DFT results

| Formula | Symmetry | System | Theory | Remark | Result | experiment |
|---|---|---|---|---|---|---|
| CaB3O3(OH)5·4H2O | P21/c | - | vdW-DF2 | - | elastic stiffness constant C33 48.0 GPa; elastic stiffness constant C44 17.7 GPa; elastic stiffness constant C66 12.3 GPa | - |
| calcium aluminum tungsten oxide Ca4Al6WO16 | I-43m | - | r2SCAN+D3 | D3 may have made this false | computed bandgap energy 4.54 eV | - |
| wurtzite ZnO | P63mc | - | r2SCAN+D4 | - | mean atomic volume 11.7 Å³/atom | volume 11.90 Å³/atom (293 K, diffraction) |
| hexagonal perovskite Ta4Ba5O15 | - | - | AM05 | - | mean atomic volume 14.2 Å³/atom | volume 14.29 Å³/atom (298 K, diffraction) |
| rock-salt lanthanum monoselenide | - | - | optB86b-vdW | - | length of lattice vector a 6.065 Å | a = 6.06 Å (rock-salt) |
| CoTa2O6 | P42/mnm | - | BLYP | - | mean atomic volume 12.0 Å³/atom | volume 11.43 Å³/atom (diffraction) |
| Mg3Al2Si3O12 | Ia-3d | on the r2SCAN structure | LAK | - | computed smallest direct band-gap energy E_g,dir 6.40 eV | band gap 8.7 eV (pyrope, 300 K, normal-incidence specular reflectance) |
| barium tin sulfide Ba8Sn4S15 | Pca2_1 | - | r2SCANh | - | computed smallest direct band-gap energy E_g,dir 3.01 eV | band gap 2.31 eV (orthorhombic) |